orthorhombic Cs₂BiF₅ (space group Cmcm) by HSE06 => computed bandgap energy 6.56 eV
BCT-ZnO by HSE06 => computed bandgap energy 2.56 eV [experiment: ZnO (hexagonal, P63mc): band gap 3.3 eV]
tetragonal MnGaGe (space group P4/nmm) by r2SCAN => computed bandgap energy 0.00 eV
scheelite-type DyNbO₄ by r2SCAN (remark: 4f levels left out) => computed bandgap energy 4.36 eV [experiment: DyNbO4 (monoclinic fergusonite, C2/c): band gap 4.93 eV (powder, UV-vis diffuse reflectance)]
monoclinic Rb₄GeO₄ (space group C2/c) by HSE06 => computed bandgap energy 4.13 eV
Y2MgTe4 (space group Fd-3m) by HSE06 => computed bandgap energy 1.30 eV
hexagonal Rb₂LiBi (space group P6₃/mmc) by HSE06+D3 => computed bandgap energy 0.71 eV
ZnP2H2 (space group P1) by r2SCAN => computed bandgap energy 2.25 eV
Ca2GaTaO6 (space group P21/c) by GW (G0W0@r²SCAN) => computed bandgap energy 6.72 eV
monoclinic PbTi₂SnO₆ (space group C2/m) by HSE06 => computed bandgap energy 2.68 eV
rhombohedral RbLuO₂ (space group R3̄m) by HSE06 => computed bandgap energy 5.04 eV
CsErZnSe3 (space group Cmcm) by HSE06 (remark: 4f levels left out) => computed bandgap energy 3.05 eV [experiment: optical gap 2.56 eV (for the face normal to the 10.9 Å axis, at an unstated temperature, by optical absorption, on a single crystal)]
Ag3NbS4 (space group I-42m) by r2SCAN => computed bandgap energy 1.06 eV
orthorhombic BiSeBr (space group Pnma) by r²SCAN+rVV10 => computed bandgap energy 1.87 eV [experiment: band gap 1.5 eV (experimental value quoted from Springer Materials)]
SrLuInO4 (space group Pnma) by r²SCAN+rVV10 => computed bandgap energy 3.48 eV
TlSbO3 (space group R-3) by rev-vdW-DF2 => computed bandgap energy 2.42 eV
rhombohedral BaCa₄Te₅ (space group R3̄m) by G0W0 with spin-orbit coupling => computed bandgap energy 2.65 eV
orthorhombic MgPtSi (space group Pnma) by r2SCAN => computed bandgap energy 0.00 eV [experiment: MgPtSi (phase not stated): band gap 0 eV (a metal, no gap)]
L10 PtHg by PBE => computed bandgap energy 0.00 eV
hexagonal WB₂P₄ (space group P6₃mc) by HSE06 with spin-orbit coupling => computed bandgap energy 0.80 eV
orthorhombic RbPbSnTe₂Cl (space group Pmn2₁) by HSE06 => computed bandgap energy 1.21 eV
cubic perovskite SrSiO₃ by HSE06 => computed bandgap energy 4.84 eV
monoclinic OsZn₂H₆ (space group P2₁/c) by HSE06 => computed bandgap energy 2.98 eV
rhombohedral CsLuS₂ (space group R3̄m) by HSE06 => computed bandgap energy 2.98 eV
ZnAlSbI (space group P-3m1) by r²SCAN+D4 => computed bandgap energy 0.96 eV
tetragonal SmPdAg₂ (space group P4/mmm) by r2SCAN (remark: 4f levels left out) => computed bandgap energy 0.00 eV
trigonal PbI₂ (space group P3̄m1) by HSE06+D3 => computed bandgap energy 2.80 eV [experiment: band gap 2.32 eV (hexagonal, 298 K)]
orthorhombic CaYTi₄Si₂ (space group Amm2) by r2SCAN => computed bandgap energy 0.00 eV
orthorhombic CaSbO₂I (space group Cmcm), start: r²SCAN by GW (G0W0@r²SCAN) => computed bandgap energy 4.30 eV
Li3TcO5 (space group P-1) by r²SCAN+rVV10 => computed bandgap energy 1.75 eV
CuAl2-type FeGe₂ by PBE => computed bandgap energy 0.00 eV [experiment: band gap 0 eV (metallic, no gap)]
ZnPtV2O8 (space group C2/m) by r2SCAN => computed bandgap energy 2.11 eV